{"formula": "orthorhombic ordered Ga0.5Al0.5N(010) surface", "sg": "Pna2_1", "case": "film 9.4 angstroms in thickness", "xc": "r2SCAN meta-GGA", "mean distance to the nearest neighbour [Å]": 1.856, "distance between the film's outermost nuclei [Å]": 7.923, "shortest distance between two atoms [Å]": 1.781}
{"formula": "monoclinic Ru2Cr(100) surface", "sg": "C2/m", "case": "film 18.5 angstroms in thickness", "xc": "DFT (PBEsol)", "work function [eV]": 4.55}
{"formula": "hexagonal lanthanum bromide(0001) surface", "sg": "P6_3/m", "case": "film 11.1 angstroms in thickness", "xc": "r²SCAN+D4", "electron affinity [eV]": 3.39}
{"formula": "trigonal CrInBaF6", "sg": "P3m1", "xc": "PBEsol+DMFT", "largest lasting moment of a d shell in the paramagnet [μB]": 2.935, "largest instantaneous moment of a d shell [μB]": 3.018}
{"formula": "TlSe-type InGaSe2", "sg": "I4/mcm", "case": "(100) surface, 8.1 Å film", "xc": "TM", "density of states within about 0.2 eV of the Fermi level [states/eV per atom]": 0.135}
{"formula": "tetragonal PbLa(001) surface", "sg": "I4_1/amd", "case": "film 22.1 angstroms in thickness", "xc": "HSE06 hybrid DFT", "calculated band gap [eV]": 0.00}
{"formula": "monoclinic Sn5MgTe6(010) surface", "sg": "C2/m", "case": "film 19.8 angstroms in thickness", "xc": "r2SCAN meta-GGA", "ionization potential [eV]": 4.64}
{"formula": "tetragonal Zn4Ca5Ge(110) surface", "sg": "P4/mmm", "case": "film 10.1 angstroms in thickness", "xc": "r2SCAN meta-GGA", "surface energy [J/m2]": 0.72}
{"formula": "rhombohedral CaSnO3 (calcium stannate)", "sg": "R-3", "xc": "LC-ωPBE", "calculated widest gap near the Fermi level [eV]": 10.47, "calculated gap between filled and empty levels [eV]": 10.47, "observed": "band gap = 4.4 eV (powder, optical absorption)"}
{"formula": "tetragonal InTl4Br5(100) surface", "sg": "I4/m", "case": "film 5.2 angstroms in thickness", "xc": "HSE06 hybrid DFT", "surface energy [J/m2]": 0.10}
{"formula": "rhombohedral GaCoB2O6", "sg": "R-3", "case": "neutral vacancy on the boron sublattice, calculated in a cell of 40 atoms", "xc": "r2SCAN meta-GGA", "net spin moment of the cell [μB]": 7, "largest spin moment on one atom [μB]": 2.967}
{"formula": "orthorhombic AlIn2P3(110) surface", "sg": "Cmc2_1", "case": "film 11.9 angstroms in thickness", "xc": "DFT (PBEsol)", "electron affinity [eV]": 3.83}
{"formula": "orthorhombic ordered Sc3Hf0.5Zr0.5", "sg": "Pmm2", "xc": "OFR2", "volume [Å³/atom]": 23.6}
{"formula": "Ge5Si", "sg": "C2/m", "case": "(001) surface, 10.2 Å film, hydrogen-capped", "xc": "DFT (PBEsol)", "ionization potential [eV]": 4.64}
{"formula": "triclinic TaTi5C5", "sg": "P-1", "case": "neutral vacancy on the carbon sublattice (site 3 of 3), calculated in a cell of 33 atoms", "xc": "r2SCAN meta-GGA", "density of states within about 0.4 eV of the Fermi level [states/eV per atom]": 0.349}
{"formula": "rhombohedral TaLi7O6", "sg": "R3", "case": "rhenium-on-tantalum substitution, 1 of 4 replaced", "xc": "r2SCAN meta-GGA", "net spin moment of the cell [μB]": 2}
{"formula": "tetragonal Al2NiIr2MnTi2", "sg": "P-4m2", "case": "platinum-on-iridium substitution (site 1 of 2), 1 of 8 replaced", "xc": "optB88-vdW", "remark": "doubtful: it includes the strain energy of another functional's geometry", "substitution energy [eV]": 0.10}
{"formula": "RaI4", "sg": "P-1", "xc": "MS2", "remark": "doubtful: it includes the strain energy of another functional's geometry", "formation energy [eV/atom]": -1.26}
{"formula": "hexagonal PbKP", "sg": "P6_3mc", "xc": "DFT-LDA", "remark": "doubtful: it includes the strain energy of another functional's geometry", "formation energy [eV/atom]": -0.28}
{"formula": "monoclinic HfPbTl2S4", "sg": "C2/c", "case": "neutral interstitial sulfur, calculated in a cell of 32 atoms", "xc": "sX-LDA", "calculated widest gap near the Fermi level [eV]": 1.329, "calculated gap between filled and empty levels [eV]": 1.329}
{"formula": "hexagonal Pb3AgLa5", "sg": "P6_3/mcm", "xc": "r2SCAN meta-GGA", "density of states within about 0.4 eV of the Fermi level [states/eV per atom]": 0.894}
{"formula": "monoclinic Pd2Ge2S4TeSe", "sg": "Cm", "xc": "rev-vdW-DF2", "volume [Å³/atom]": 23.4}
{"formula": "ZrSSe", "sg": "Pmn21", "case": "sheet, 2 layers", "xc": "HSE06+D3", "ionization potential [eV]": 6.49}
{"formula": "CaTi2Ir3", "sg": "P4/mmm", "case": "(101) surface, 8.7 Å film", "xc": "mBEEF", "remark": "doubtful: it includes the strain energy of another functional's geometry", "surface energy [J/m2]": 2.24}
{"formula": "rhombohedral Bi4SnLa8Te3", "sg": "R-3m", "case": "molybdenum-on-bismuth substitution (site 1 of 2), 1 of 8 replaced", "xc": "r²SCAN+SOC", "density of states within about 0.4 eV of the Fermi level [states/eV per atom]": 0.403}
{"formula": "rhombohedral Ag4LaCa2Ba", "sg": "R-3m", "case": "strontium-on-barium substitution, 1 of 4 replaced", "xc": "SOGGA", "remark": "doubtful: it includes the strain energy of another functional's geometry", "substitution energy [eV]": -0.14}
{"formula": "tetragonal AlRhIrW", "sg": "I4/mmm", "xc": "MS-PBEl", "density of states within about 0.4 eV of the Fermi level [states/eV per atom]": 0.305, "energy of mixing from WRh2Al and WIr2Al in the P4/mmm structure [meV/atom]": -9.491}
{"formula": "Ga2BN3", "sg": "Imm2", "case": "(100) surface, 4.4 Å film", "xc": "vdW-DF2", "remark": "doubtful: it includes the strain energy of another functional's geometry", "surface energy [J/m2]": 1.53}
{"formula": "B20 NiSi", "sg": "P213", "case": "Al substituting for Si, 1 in 16", "xc": "PET-MAD-S 1.6 (machine-learned potential)", "substitution energy [eV]": -1.00}
{"formula": "Ge6SSeTe4", "sg": "Pm", "case": "Cu substituting for Ge (next to 1 S and 5 Te), 1 in 24", "xc": "HSE06 hybrid DFT", "calculated gap between filled and empty levels [eV]": 0.000}
{"formula": "orthorhombic CuPt2Co2(010) surface", "sg": "Imm2", "case": "film 7.2 angstroms in thickness", "xc": "BLYP", "density of states within about 0.2 eV of the Fermi level [states/eV per atom]": 1.050, "spin polarisation near the Fermi level [%]": -62.74, "largest spin moment on one atom [μB]": 1.950}
{"formula": "Hg2Yb", "case": "(11-20) thin film, approx. thickness 10 Å, Au instead of the outermost Hg", "xc": "TASK", "remark": "doubtful", "density of states within about 0.2 eV of the Fermi level [states/eV per atom]": 0.352}